Computed values

scandium indium aluminum nitride (Sc4InAl3N8) (space group C2/m, #12), +1% uniaxial strain along [100]; PBEsol; hole mass (harmonic mean over directions) 0.441 m_e
AuPd2 (space group P-3m1); EAM (force field) (remark: without LO-TO splitting); top optical phonon 174 cm-1
half-Heusler SnPtTi; GW (G0W0 from PBE); computed band gap 1.06 eV
monoclinic Ni4B3; PBEsol; volume 8.3 Å³/atom; vs lab value: volume = 8.52 Å³/atom (diffraction)
NbN (space group P63mc); PBE; density of states within about 0.2 eV of the Fermi level 0.297 states/eV per atom; mean Fermi velocity 3.195 10⁵ m/s
intermetallic Ni3Au3Sn2 (space group Amm2, #38), on the lattice of Ni3Cu3Sn2; PBEsol; density of states within about 0.2 eV of the Fermi level 0.484 states/eV per atom
hexagonal close-packed Tc; AM05; resistivity times mean free path, ρλ (in the basal plane) 5.449 10⁻¹⁶ Ω m²; resistivity times mean free path, ρλ (along c) 3.798 10⁻¹⁶ Ω m²
rubidium palladium fluoride (Rb2PdF6) (space group Fm-3m, #225); r2SCAN; volume 17.2 Å³/atom; vs lab value: volume = 17.48 Å³/atom (diffraction)